monoclinic NaSO2 (0 0 1) (P2/c), 14.4 Å film by hybrid DFT (HSE06) => work function 4.21 eV
monoclinic Zn5CdSSe5 (Cm), neutral S on the Se site (S_Se) (site 5 of 5), 36-atom cell, from the pure elements by hybrid DFT (HSE06) => formation energy -0.09 eV
La4Pt3Ag (Pmm2), Pb substituting for Ag, 1 in 4 by PET-OMat-S (machine-learned potential) => substitution energy -0.16 eV
NaLa2C3O9F (P-6m2), P substituting for O (3-fold site), 1 in 27 by hybrid DFT (HSE06) => lattice constant a 5.102 Å, lattice constant c 8.834 Å, mean distance from the doped site to its nearest neighbour 1.750 Å, change in volume per atom 2.729 %
orthorhombic ordered Hf0.25Ti1.75N (0 1 0) (Imm2), 3.5 Å film by DFT (PBEsol) => surface energy 2.51 J/m²
hexagonal ZnKP (P6_3/mmc) by hybrid DFT (HSE06) => formation energy -0.51 eV per atom
rhombohedral Au6SrSi (10-10) (R-3m), 3.9 Å film by r²SCAN+rVV10 => density of states within about 0.2 eV of the Fermi level 0.263 states/eV per atom
trigonal Ac2S2Te (10-11) (P-3m1), 11.1 Å film by hybrid DFT (HSE06) => electron affinity 1.51 eV
orthorhombic Al2MoTi (Imm2) by r²SCAN+D3(BJ)-ATM => formation energy -0.30 eV per atom
Y3Au2Al3 (P-62m), Pt substituting for Au, 16.7% Pt by DFT (r2SCAN) => lattice constant a 7.246 Å, lattice constant c 3.920 Å, mean distance from the doped site to its 9 nearest neighbours 2.885 Å, change in volume per atom -0.659 %
monoclinic CuBSSe (0 1 0) (Cc), 3.6 Å film by hybrid DFT (HSE06) => electron affinity 3.54 eV
Sr2PbO4-type SnCd2O4 by MACE-MPA-0+D3(BJ) (machine-learned potential) => volume 12.9 Å³ per atom; vs experiment: volume = 12.51 Å³/atom (diffraction)
rhombohedral Pd3Ge4 (R-3m) by MACE-MPA-0 (machine-learned potential) (remark: without LO-TO splitting) => highest zone-center phonon 201 cm⁻¹
monoclinic SnVS2Se2 (Pm), Bi substituting for Sn (Bi_Sn) (next to 1 S and 5 Se), 25% Bi by DFT (LDA) => density of states within about 0.4 eV of the Fermi level 0.554 states/eV per atom, spin polarisation near the Fermi level 1.96 %, net spin moment of the cell 0.117 μB, largest spin moment on one atom 0.090 μB
triclinic WK2O3S (P-1) by hybrid DFT (HSE06) => theoretical widest gap near the Fermi level 4.734 eV, theoretical gap between filled and empty levels 4.734 eV
MgZn3S4 (P3m1), Bi substituting for S (site 8 of 8), 4.17% Bi by DFT (r2SCAN) => lattice constant a 3.874 Å, lattice constant c 25.55 Å, mean distance from the doped site to its 4 nearest neighbours 2.628 Å, change in volume per atom 2.151 %